{"compound": "hexagonal Co2Cu2InGa", "space_group": "#187", "method": "MACE-MPA-0 (machine-learned potential)", "remark": "without LO-TO splitting", "highest optical phonon frequency at Γ [cm^-1]": 256}
{"compound": "8H-zinc sulphide", "system": "(0001)-plane biaxial strain: -1.6%", "experiment": "unstrained ZnS (8-layer polytype, P63mc): volume = 19.71 Å³/atom (diffraction)", "method": "r2SCAN meta-GGA", "volume per atom [Å^3/atom]": 19.1}